DFT results

Q: What does HSE06@PBE give for the (001) surface plane of CdNa4S4Zn [I222, No. 23] (5.4 Å film)?
A: The calculated smallest direct gap is 3.230 eV.

Q: What does GGA-PBE give for the (11-20) surface plane of CuPt-ordered In0.5Ga0.5As [R3m, No. 160] (6.2 Å film)?
A: The calculated smallest direct gap is 0.689 eV.
Experimentally, In0.5Ga0.5As (alloy, F-43m) has a band gap of 0.72 eV (polycrystal, 300 K, direct, n = 5e16 to 2.5e18 cm-3, photoconductivity).

Q: What does HSE06@PBE give for a sheet of ordered Hf0.5Zr0.5S2 [C2/m, No. 12] (2 layers)?
A: The calculated smallest direct gap is 2.004 eV.

Task: estimate the PBE+D3(BJ) result for a sheet of CO2Si2 [I-4m2, No. 119] (1 layer).
Answer: calculated smallest direct gap 2.749 eV

Task: estimate the r²SCAN result for the (001) surface plane of germanium-III (5.4 Å film, hydrogen-capped).
Answer: calculated smallest direct gap 2.231 eV

Q: What does r²SCAN give for tetragonal indium monotelluride?
A: The calculated smallest direct gap is 0.229 eV.
In the lab, it shows a band gap of 0.22 eV (polycrystal, optical absorption).

Task: estimate the HSE result for Bi2BrI5 [Cm].
Answer: calculated smallest direct gap 2.870 eV

Q: What does HSE give for Mg6SiSn2 [Immm, No. 71] (remark: doubtful: the step to a band edge, which was taken from another method's bands, may not hold here)?
A: The calculated smallest direct gap is 0.533 eV.

Task: estimate the PBE+D3(BJ) result for ordered WS1.5Te0.5 [Pmn21, No. 31].
Answer: calculated smallest direct gap 1.161 eV

Task: estimate the PBE+D3(BJ) result for the (11-20) surface of Ca2SbBr [P-6m2] (10.6 Å film).
Answer: calculated smallest direct gap 1.240 eV

Task: estimate the GGA-PBEsol result for the (11-20) surface plane of AgAlS2 (silver aluminum sulfide) [P3m1, No. 156] (8.7 Å film).
Answer: calculated smallest direct gap 1.422 eV
Experiment gives bulk AgAlS2 (I-42d) a band gap of 3.13 eV (single crystal, room-temperature gap).

Task: estimate the GGA-PBE result for the (010) surface plane of RbAlO2 (rubidium aluminate) [Pna21, No. 33] (4.0 Å film).
Answer: calculated smallest direct gap 2.178 eV

Q: What does HSE give for ordered MgS0.5Te0.5 [Cm, No. 8]?
A: The calculated smallest direct gap is 2.750 eV.

Q: What does GGA-PBEsol give for the (001) surface plane of ordered Hf0.5Zr0.5O2 [P21, No. 4] (10.4 Å film) (remark: doubtful)?
A: The calculated smallest direct gap is 3.101 eV.

Task: estimate the HSE06@PBE result for BiNbO4 (bismuth niobate) [P2/c, No. 13].
Answer: calculated smallest direct gap 3.770 eV
In experiments on BiNbO4 (P-1), the optical gap is 3.36 eV (at an unstated temperature, by diffuse reflectance, on a polycrystal).

Q: What does HSE give for the (11-20) surface plane of CSiSn [P3m1, No. 156] (3.6 Å film)?
A: The calculated smallest direct gap is 1.876 eV.

Task: estimate the HSE06@PBE result for CdO3Zn2 [C2, No. 5].
Answer: calculated smallest direct gap 1.709 eV

Q: What does PBE0@PBE give for a sheet of GaIn3Se2Te2 [Cm, No. 8] (2 layers)?
A: The calculated smallest direct gap is 2.025 eV.

Task: estimate the HSE06@PBE result for the (11-20) surface plane of CdMg2O4Zn [P3m1, No. 156] (5.1 Å film).
Answer: calculated smallest direct gap 3.107 eV

Q: What does HSE06@PBE give for a sheet of Bi2Sb2Se3Te3 [Cm, No. 8] (3 layers)?
A: The calculated smallest direct gap is 0.576 eV.

Task: estimate the HSE result for the (100) surface plane of t-zirconia (3.6 Å film).
Answer: calculated smallest direct gap 5.255 eV
As measured, ZrO2 (tetragonal, P42/nmc) has a smallest direct gap of 5.87 eV (film, nanostructure, 5 nm layers in Al2O3 nanolaminate, Al2O3 absorption subtracted, optical transmission and reflection).

Q: What does HSE06@PBE give for Bi2Te3 (bismuth telluride) [R-3m, No. 166]?
A: The calculated smallest direct gap is 0.535 eV.
When it is measured, the smallest direct gap is 0.18 eV.

Task: estimate the HSE06@PBE result for the (11-20) surface plane of ordered Cd0.5Hg0.5S [R3m, No. 160] (8.3 Å film).
Answer: calculated smallest direct gap 1.995 eV

Q: What does r²SCAN+D3(BJ) give for a sheet of ordered In0.5Ga0.5Se [P63mc, No. 186] (3 layers)?
A: The calculated smallest direct gap is 1.167 eV.

Task: estimate the PBE0@PBE result for the (11-20) surface plane of ordered Mg0.5Zn0.5Se [P3m1, No. 156] (4.1 Å film).
Answer: calculated smallest direct gap 4.607 eV

Q: What does r²SCAN give for a sheet of HfS3 [P21/m] (2 layers)?
A: The calculated smallest direct gap is 1.500 eV.
When HfS3 (monoclinic ZrSe3-type, P21/m) is measured, the smallest direct gap is 2.3 eV (nanostructure, UV-vis-NIR absorption).

Q: What does HSE06@PBE give for the (111) surface plane of Cs2SeBr6 (cesium hexabromoselenate) [Fm-3m, No. 225] (18.5 Å film)?
A: The calculated smallest direct gap is 2.820 eV.

Q: What does HSE give for the (010) surface plane of Mg2S3Sn [Immm, No. 71] (11.0 Å film)?
A: The calculated smallest direct gap is 2.592 eV.

Task: estimate the PBEsol+U+D3 result for the (110) surface of AgCu3O2 [Cmce] (4.4 Å film) (remark: doubtful: the cells may differ in a second way, such as a distortion that only some of them made, so their differences needn't come from the stated change).
Answer: calculated smallest direct gap 0.948 eV

Task: estimate the HSE result for the (110) surface plane of gamma-copper(I) bromide [F-43m, No. 216] (10.1 Å film).
Answer: calculated smallest direct gap 2.521 eV
In the lab, bulk CuBr (zinc blende, F-43m) shows a band gap of 3.05 eV (298 K).

Q: What does HSEsol give for ordered GaSe0.5S0.5 [P-3m1, No. 164]?
A: The calculated smallest direct gap is 1.985 eV.

Q: What does PBE+D3(BJ) give for a sheet of As2Te3 (arsenic telluride) [C2/m, No. 12] (2 layers)?
A: The calculated smallest direct gap is 0.591 eV.
When bulk As2Te3 (C2/m) is measured, the band gap is 0.43 eV.